Computed values

1. IrVHf (space group Cmcm, no. 63), spin-orbit: if heavy: the Boltzmann equation for a metal (r²SCAN, scaled by Ziman's formula, with PBEsol's spin-orbit correction) phonon-limited resistivity at 77 K by Ziman's formula in r2SCAN, with any correction for spin-orbit coupling 15.33 μΩ cm
2. AgLaF₄ (space group P-6, no. 174): HSEsol magnetic moment 0.00 μB/atom
3. ZrHf₂N (space group Immm, no. 71): r²SCAN root-mean-square Fermi velocity 4.17 10⁵ m/s, plasma frequency along a 4.10 eV, plasma frequency along b 3.14 eV, plasma frequency along c 3.15 eV
4. LiSi2N3 (space group Cmc21): Boltzmann equation in r²SCAN share of the lattice thermal conductivity that is tunnelling between modes at 300 K by the Boltzmann equation in r2SCAN 0.56 %, ratio of the best direction's lattice thermal conductivity to the worst's at 300 K by the Boltzmann equation in r2SCAN 1.39, lattice thermal conductivity in its worst direction at 300 K by the Boltzmann equation in r2SCAN 50.34 W/(m K), mean width of the phonons, as a share of their frequency, at 300 K by the Boltzmann equation in r2SCAN 0.39 %, mean lattice thermal conductivity in r2SCAN at 300 K 62.35 W/(m K)
5. W₃Hg₂O₈ (space group P6₃mc, no. 186): r²SCAN+U share of the heat-carrying phonons' scattering that is by four-phonon collisions at 300 K by the Boltzmann equation in r2SCAN+U 11.8 %
6. PrTl3 (space group Pm-3m): r²SCAN volume 28.0 Å³/atom [measured: volume 26.83 Å³/atom (diffraction)]
7. Th5Cu6 (space group Cmmm): r²SCAN, for the best-conducting or the mean polarisation energy of the lowest plasmon for the best-conducting or the mean polarisation 13.66 eV
8. YTaGe (space group P4/nmm): r²SCAN shear modulus 62 GPa, Young's modulus 158 GPa
9. SnPb₂SrTe₄ (space group R-3m, no. 166), temperature: 900, bands: hse06, carriers: holes, doping: 19: r²SCAN's bands fitted to HSE06's (with spin-orbit coupling) band gap of the bands used, in HSE06 with spin-orbit coupling 0.59 eV
10. Sc₂SeO₆ (space group P2₁2₁2₁, no. 19): r²SCAN electronic permittivity by r2SCAN 4.45
11. BiLaSb (space group P4/nmm, no. 129): r²SCAN+rVV10 magnetic moment 0.00 μB/atom
12. In2AlN3 (space group Cmc21): G₀W₀@r²SCAN, with spin-orbit coupling where it matters, averaged at 300 K, over all directions mean hole mass by G0W0 1.551 mₑ
13. Sn₂CdBeAs₄ (space group I-4, no. 82): HSE06 computed band gap 0.79 eV
14. zincblende GaAs: a model fitted to full electron-phonon transport (PBEsol, on bands fitted to HSE06's) best power factor with electrons, as a mean over directions, by a model fitted to full matrix elements 29 μW/(cm K²)
15. KNaTiO3 (space group C2/c): r²SCAN formation energy -2.68 eV/atom
16. Fe₁₁Mo₆C₅(010) surface (space group C2/m, no. 12): r²SCAN surface energy 2.62 J/m2